Co₄B₃ in No. 15 was studied in DFT-PBE, where its density of states within about 0.4 eV of the Fermi energy equals 0.945 states/eV per atom, its spin polarization near E_F equals -25.31 % and its maximum local spin moment equals 0.331 μB.
Within DFT-PBEsol, CuAlCr4S8 in F-43m (at 3 GPa) is found to have a calculated band gap E_g of 0.00 eV.
Within DFT (r2SCAN), ordered PbZnS₁.₅Se₀.₅ in No. 156 is found to have a calculated min. direct gap of 1.407 eV.
Within DFT (LDA), Ba2CaOsO6 in Fm-3m (at 3 GPa) is found to have a density of states within about 0.2 eV of the Fermi energy of 0.650 states/eV per atom, a spin polarization near E_F of 26.04 % and a maximum local spin moment of 0.510 μB.
Within RPBE, LiAg7 in Fm-3m is found to have a density of states within about 0.2 eV of the Fermi energy of 0.303 states/eV per atom.
rhombohedral BiFeO₃ in No. 161 (ε_biax = +1.2% in the (0001) plane) was studied in DFT-PBEsol, where its volume equals 12.3 Å³ per atom. Measurements on unstrained BiFeO3 (R3c) find a volume of 12.47 Å³/atom (295 K, diffraction).
Within DFT-PBEsol, TlTi₅S₈ in No. 12 (ε_biax = +2.4% in the (001) plane) is found to have a volume of 18.3 Å³ per atom.
AgCu2Sn in Pm (+1.2% uniaxial strain along [001]) was studied in PET-OMAD-S (machine-learned potential), where its elastic strain energy equals 0.412 meV/atom and its axial stress under uniaxial loading (tensile positive) equals 0.670 GPa.
Fe3Co4Pt in Cmmm (+1.2% uniaxial strain along [001]) was studied in AM05, where its density of states within about 0.2 eV of the Fermi energy equals 0.688 states/eV per atom, its spin polarization near E_F equals -52.05 % and its maximum local spin moment equals 2.747 μB.
KMgLaWO₆ in No. 216 was studied in DFT (LDA), where its calculated min. direct gap equals 2.527 eV.
ZrSiO in No. 129 was studied in DFT-PBEsol, where its second-order elastic constant C33 equals 430.9 GPa, its second-order elastic constant C44 equals 102.8 GPa, its ν (Hill average) equals 0.232, its polycrystalline P-wave velocity equals 7.778 km s⁻¹, its polycrystalline transverse sound velocity equals 4.594 km s⁻¹ and its Θ_D (elastic) equals 644.1 K.
SnGe in P63mc was studied in GFN1-xTB (tight binding), where its bulk modulus B_0 equals 65 GPa.